formula, space group, system, expt., method, remark, computed smallest direct gap [eV]
Pb2Cd3S4Se, Imm2, -, -, r2SCAN meta-GGA, -, 1.478
TlGa₃AlAs₅ (thallium gallium aluminum arsenide), No. 160, on the lattice of TlGa3AlP5, -, DFT (PBEsol), doubtful: the gap is so narrow that the bands may be crossed or inverted, 0.082
normal spinel Mg2TiO4, Fd-3m, -, -, PBE0, -, 6.975
TiSiO4, Cmmm, "+4.5% uniaxial strain along [001], other dimensions held", -, DFT (PBEsol), -, 1.002
pyrite-type HAlO₂, -, +2.4% uniaxial strain along [001], -, HSE06@PBE, -, 7.171
antifluorite Rb2Se, Fm-3m, at 2 GPa, -, r2SCAN meta-GGA, -, 2.823
Cd₂Mg₂TeSe₃, No. 160, on the lattice of Mg2Zn2TeSe3, -, DFT (PBEsol), -, 0.972
Bi₂Se₃ (bismuth selenide), -, atomically thin sheet, -, HSE06@PBE, -, 1.754
cubic PbRbCl₃, -, at 0.5 GPa, -, DFT (PBE), -, 2.106
Al₅PAs₂Sb₂, No. 160, on the lattice of Ga5PAs2Sb2, -, DFT-LDA, -, 0.548
Na2Mg2CS, P4mm, +0.75% biaxial strain in the (001) plane, -, HSE06@PBE, -, 1.600
2H-Si₀.₅Ge₀.₅, -, -, -, GW (G0W0@PBE), -, 1.084
SnHfO₃ (tin hafnium oxide), No. 148, "+3% biaxial strain in the (0001) plane, other dimensions held", -, HSE06 hybrid DFT, -, 4.340
ordered In₀.₇₅Al₀.₂₅N, No. 160, -, -, RPBE, doubtful: the gap is so narrow that the bands may be crossed or inverted, 0.072
ZnTe (zinc telluride), -, -, band gap = 2.2 eV (sphalerite), PBE0@PBE, -, 2.907
AlInPSb, No. 25, +0.75% biaxial strain in the (010) plane, -, PBEsol+D3, -, 0.214
willemite-II Si₃N₄, No. 220, "+3% uniaxial strain along [001], other dimensions held", "unstrained Si3N4 (γ, spinel, Fd-3m): band gap = 5.05 eV (direct)", DFT (PBE), -, 4.082
InGaAlP₃ (indium gallium aluminum phosphide), No. 8, -1.5% uniaxial strain along [010], -, DFT (PBE), -, 1.446
ordered Hf₀.₅Zr₀.₅O₂, No. 115, at 20 GPa, -, LDA+U, -, 4.344
Al₅BN₆, No. 156, -, -, PBE0@PBE, -, 6.237
cubic Na₃Sb, -, -, "Na3Sb (α, P63/mmc): band gap = 1.1 eV", HSEsol, -, 1.129
SnSi₂O₆, No. 21, -, -, HSE06@PBE, -, 5.151
BaSnTi₂O₆ (barium tin titanium oxide), No. 38, -, -, HSE06 hybrid DFT, -, 3.030
Na₂AgBi₃S₆ (sodium silver bismuth sulfide), No. 12, +1% biaxial strain in the (001) plane, -, HSE06 hybrid DFT, "doubtful: the step to a band edge, which was taken from another method's bands, may not hold here", 2.086
Cs2Nb2I3Br3, Amm2, -, -, HSE06@PBE, -, 1.644
GaSe (gallium selenide), -, "atomically thin sheet, +1% biaxial strain in its plane", -, HSE06@PBE, -, 2.858
SrC₂-II, -, -, -, RPBE, -, 2.692
ordered In₀.₅Ga₀.₅S, No. 164, -0.75% biaxial strain in the (0001) plane, -, HSE06@PBE, -, 1.960
ordered AlP₀.₅As₀.₅, No. 31, "+1.6% biaxial strain in the (001) plane, other dimensions held", -, PBE+D3(BJ), -, 1.601
α-quartz SiO2, P3221, at 8 GPa, "SiO2 (P42/mnm) at ambient pressure: optical gap = 8.75 eV (single crystal, 290 K, optical absorption threshold)", HSEsol, -, 8.328
Na₄TeO₅, No. 2, at 4 GPa, -, PBEsol+D3(BJ), -, 2.263
Hf₃S₄Se₂, No. 164, +0.5% biaxial strain in the (0001) plane, -, optB88-vdW, -, 1.361